Calculated properties

We ran DFT-HSE06 on BeHgZnS3 [#156] and found that its calculated bandgap energy is 1.8 eV.

When MgZrF6 [#225] is calculated with MGGAC, the calculated bandgap energy is 7.7 eV.

When LiYCl4 [#12] is calculated with HSE06+D3, the calculated bandgap energy is 5.2 eV.

We ran DFT-HSE06 on Ru3Zn2Si [P2/m] and found that its calculated bandgap energy is 0.0 eV.

When Cs2TiCl6 [#164] is calculated with DFT (LDA), the calculated bandgap energy is 2.1 eV. In the lab, Cs2TiCl6 (Fm-3m) shows an optical gap of 2.54 eV (film, optical absorption onset).

We ran DFT-r2SCAN on ordered Cd0.2Hg0.6Zn0.2S0.2Te0.8 [#8] (remark: doubtful: the gap is so narrow that the bands may be crossed or inverted) and found that its calculated bandgap energy is 0.1 eV.

We ran DFT-r2SCAN on Ti2SnS3Se3 [P3m1] (on the lattice of Hf2SnS3Se3) and found that its calculated bandgap energy is 0.2 eV.

We ran SCAN0 on SrPbTi2SnO8 [#8] and found that its calculated bandgap energy is 4.6 eV.